{"formula": "Zn6TiO8", "sg": "Fm-3m", "xc": "TM", "E_f [eV/atom]": -1.7}
{"formula": "MgNa2SnS4", "sg": "P-42m", "xc": "PET-OMAD-S (machine-learned potential)", "bulk modulus [GPa]": 36}
{"formula": "MnPtCu2", "sg": "P4/mmm", "xc": "GGA-PBEsol", "N(E) within ~0.2 eV of E_F [states/eV per atom]": 0.335, "average v_F [10⁵ m/s]": 5.119, "spin polarisation in the vicinity of the Fermi level [%]": -24.24, "maximum local spin moment [μ_B]": 3.801, "magneto-crystalline anisotropy energy per atom (positive values indicate an easy axis) [meV per atom]": -0.313, "MAE density (easy axis if positive) [MJ/m³]": -3.883}
{"formula": "ScRhPtSn", "sg": "I-4m2", "xc": "PET-OMAD-S (machine-learned potential)", "elastic constant C44 [GPa]": 76.42, "ν_VRH": 0.329, "polycrystalline P-wave velocity [km/s]": 4.565, "speed of sound (shear waves, polycrystal) [km/s]": 2.307, "Θ_D (elastic) [K]": 302.1}
{"formula": "Si2HCl5", "sg": "P21/c", "xc": "r²SCAN", "remark": "doubtful: it includes the strain energy of another functional's geometry", "E_f [eV/atom]": -1.1}
{"formula": "C6H6N2OS2", "sg": "P21", "case": "under 2 GPa pressure", "xc": "rVV10", "V/N [Å^3/atom]": 10, "measured": "C6H6N2OS2 (P21) at ambient pressure: volume 11.79 Å³/atom (203 K, diffraction)"}
{"formula": "Sr4O2TeSe", "sg": "Amm2", "xc": "r²SCAN", "median of the energy distribution of optical transitions [eV]": 6.090}
{"formula": "NbAlF5", "sg": "Immm", "case": "keeping the VAlF5 lattice", "xc": "r²SCAN", "remark": "doubtful: a missing or small moment may come from starting with too little spin, or none", "N(E) within ~0.2 eV of E_F [states/eV per atom]": 1.364}